Calculated properties

compound  symmetry  functional  bulk modulus [GPa]  measured
trigonal CaO6Ru2  P-31m  r2SCAN  111  -
RbFeTi3O8  Cm  r2SCAN+U  144  -
monoclinic Br2ClNd  Pm  r2SCAN+rVV10  38  -
monticellite (CaMgSiO4)  Pnma  r2SCAN  111  bulk modulus = 113 GPa (olivine, single crystal, 300 K, isothermal, K' fixed at 4, natural sample with minor Fe, high-pressure X-ray diffraction)
Ag2CdSiSeS3  Pc  r2SCAN+rVV10  56  -
triclinic Fe11Mn13O32  P-1  r2SCAN+U  168  -
orthorhombic CsRbSe5  P2_12_12_1  r2SCAN+rVV10  15  -
Ba3V2O8  R-3m  r2SCAN  79  -
vaterite-type gadolinium borate  C2/c  r2SCAN  171  GdBO3 (monoclinic pseudo-vaterite, C2/c): bulk modulus = 170 GPa (nanostructure, 300 K, synchrotron powder XRD in diamond anvil cell)
tetragonal GeHg2Te4  I-4  r2SCAN+D4  31  -
Fe3Ge  Pm-3m  r2SCAN  167  -
rhombohedral O3TiV  R3c  r2SCAN  213  -